Simulation summary

Mn4GeAs in P4mm by r²SCAN => E_form -0.27 eV per atom
beta-iron(III) phosphate by r²SCAN+U => E_form -2.16 eV per atom [expt.: FePO4 (heterosite, Pnma): formation enthalpy -299.6 kcal/mol]
orthorhombic CrO3 (chromium(VI) oxide) in Ama2 by r²SCAN => E_form -1.64 eV per atom [expt.: formation enthalpy -585.8 kJ/mol, or -1.518 eV/atom (298 K)]
rhombohedral Zr2SBr2 in R-3m by r²SCAN+rVV10 => E_form -1.58 eV per atom
hexagonal ZrHfN2 in P6_3/mmc, no spin by r²SCAN => E_form -1.91 eV per atom
monoclinic Sr2YTaO6 (strontium yttrium tantalate) in P2_1/c by HSE => E_form -3.29 eV per atom
CsAu2Tl in Fm-3m by r²SCAN => E_form -0.01 eV per atom
ZnSe (zinc(II) selenide) by r²SCANh => E_form -0.91 eV per atom [expt.: formation enthalpy -170 kJ/mol (give or take 0.022, at room temperature, by oxide-melt solution calorimetry)]
monoclinic Nb4O5I10 in C2 by HSE06+D3 => E_form -1.25 eV per atom
rhombohedral Mn5As2O12 in R-3 by r²SCAN => E_form -1.79 eV per atom
hexagonal CuCaBa in P6_3/mmc by r²SCAN => E_form -0.04 eV per atom
orthorhombic TcCo2O4 in Imm2 by r²SCAN+U => E_form -1.49 eV per atom
cubic CuK2IO6 in Fm-3m by r²SCAN+rVV10 => E_form -0.90 eV per atom
tetragonal TcN2Cl4 in I4/m by r²SCAN+rVV10 => E_form -0.60 eV per atom
orthorhombic PdBa2O3 in Immm by r²SCAN+rVV10 => E_form -2.26 eV per atom
Ba2CrTcO6 in R-3m by r²SCAN+U => E_form -2.58 eV per atom
monoclinic LiB2F7 in C2 by GGA-PBE => E_form -2.89 eV per atom
full-Heusler Rh2MnTi by GGA-PBE => E_form -0.55 eV per atom
rhombohedral Cs3P7 in R3c by r²SCAN+rVV10 => E_form -0.53 eV per atom
monoclinic TaTi2MgN5 in Cm by r²SCAN => E_form -1.46 eV per atom
cubic CoF3 (cobalt(III) fluoride) in Fd-3m by r²SCAN+rVV10 => E_form -2.13 eV per atom [expt.: CoF3 (R-3c): formation enthalpy -193.8 kcal/mol, or -2.101 eV/atom (298 K)]
AgTaO3 in R-3c by r²SCAN => E_form -2.23 eV per atom
CsTlSrTe3 in Cmcm by GGA-PBE => E_form -0.93 eV per atom
NiCaSi2O6 clinopyroxene by r²SCAN => E_form -2.79 eV per atom
MnUO4(CO3) in P2 by r²SCAN+rVV10 => E_form -2.33 eV per atom
LiBa2AlO4 in Cmc21 by GGA-PBE => E_form -2.64 eV per atom
perovskite rubidium manganese trifluoride in Pm-3m by GGA-PBE => E_form -2.55 eV per atom
tetragonal BiTiZr in I4/mmm by GGA-PBE => E_form -0.28 eV per atom
SmAuBi2 in P4/nmm by r²SCAN+rVV10 => E_form -0.64 eV per atom
Cs2VF6 in P63mc by r²SCAN+rVV10 => E_form -3.29 eV per atom
NaReO4 in F-43m by GGA-PBE => E_form -1.87 eV per atom [expt.: NaReO4 (I41/a): formation enthalpy -1.8 eV/atom (298.15 K)]
hexagonal Ag5Mg7La6 in P-62m by GGA-PBE => E_form -0.24 eV per atom